Simulation summary

Compound & Symmetry & System & measured & Functional & Result \\
\hline
LiF & - & - & volume = 8.17 Å³/atom (diffraction) & PBE+D4 & volume 8.3 Å³ per atom \\
Ga$_4$AlNAs$_4$ & I$\bar{4}$m2 & - & - & r2SCAN+D3(BJ) & mean electron effective mass 0.08 electron masses \\
beta-Li$_2$SO$_4$ & P2$_1$/c & -2.25% uniaxial strain along [010], other dimensions held & - & r2SCAN+D3(BJ) & mean electron effective mass 0.63 electron masses \\
AlBAs$_2$ & P$\bar{6}$m2 & - & - & PBE+D3(BJ) & formation energy 0.73 eV per atom \\
ordered Hf$_{0.5}$Ti$_{0.5}$WMo & Imm2 & - & - & PET-MAD-S 1.6 (machine-learned potential) & lowest optical phonon at the zone centre (negative if imaginary) 129.3 cm⁻¹ \\
SnO & - & two-dimensional crystal, -1.6% biaxial strain in its plane & - & PBE+D3 & lowest optical phonon at the zone centre (negative if imaginary) 87.66 cm⁻¹ \\
WS2 & - & sheet, -1.5% biaxial strain in its plane & - & Stillinger-Weber (force field) & lowest optical phonon at the zone centre (negative if imaginary) 277.7 cm⁻¹ \\
K3Co2NiF9 & R-3m & - & - & r²SCAN & net magnetic moment 0.53 μB per atom \\